Simulation summary

1. ordered Sr0.4Ca0.6O (space group C2/m): r2SCAN formation energy -3.09 eV atom⁻¹
2. OsSe6 (space group P-1): r²SCAN+rVV10 formation energy 0.03 eV atom⁻¹
3. Ni2TaSi (space group Pmc21): r2SCAN formation energy -0.52 eV atom⁻¹
4. CaNiMoO4(O2) (space group P-1): r²SCAN+U formation energy -1.99 eV atom⁻¹
5. NiCoIr2O6 (space group P21/m): r²SCAN+U formation energy -0.97 eV atom⁻¹
6. Mn3AlAs3 (space group C2221): r²SCAN+rVV10 formation energy -0.44 eV atom⁻¹
7. NaCaP (space group P-62m): LAK formation energy -0.94 eV atom⁻¹
8. InMo3O3 (space group C2/m): r2SCAN formation energy -1.29 eV atom⁻¹
9. GaZrO4 (space group C2/m): r2SCAN formation energy -2.63 eV atom⁻¹
10. ordered Hf0.5Zr0.5SnO3 (space group P21/c): r²SCAN+rVV10 formation energy -2.86 eV atom⁻¹
11. In2SnO2 (space group Cmcm): r²SCAN+rVV10 formation energy -1.12 eV atom⁻¹
12. dicopper antimonide (Cu2Sb) (space group Fm-3m), spin-unpolarized: r²SCAN+rVV10 formation energy 0.16 eV atom⁻¹; vs lab value: Cu2Sb (γ, P4/nmm): formation enthalpy = -12.6 kJ/mol
13. ZrTiVO6 (space group Pmn21): r²SCAN+U formation energy -3.19 eV atom⁻¹
14. YBiO (space group P-1): r²SCAN+rVV10 formation energy -2.45 eV atom⁻¹
15. TaRhCu (space group Pnma): r2SCAN formation energy -0.35 eV atom⁻¹
16. InW2N5 (space group Cc): r2SCAN formation energy -0.15 eV atom⁻¹
17. LaRhB (space group Pmma): r2SCAN formation energy -0.68 eV atom⁻¹
18. Cr3Ga (space group Pm-3n): PBEsol formation energy -0.08 eV atom⁻¹; vs lab value: formation enthalpy = -47.1 kJ/mol (give or take 0.019, by high-temperature direct synthesis calorimetry)
19. CaCuF4 (space group I4/mcm): r²SCAN+U formation energy -3.09 eV atom⁻¹
20. lanthanum dititanate (La2Ti2O7) (space group Cmc21): r2SCAN formation energy -3.63 eV atom⁻¹
21. Ta4Mn5CoAl2 (space group Amm2): r2SCAN formation energy -0.24 eV atom⁻¹
22. Ni3MoO6 (space group P21/c): r²SCAN+U formation energy -1.50 eV atom⁻¹
23. Y2PtP2S (space group Pm): r²SCAN+rVV10 formation energy -1.57 eV atom⁻¹
24. Al2Ge2O7 (space group C2/c): r2SCAN formation energy -2.48 eV atom⁻¹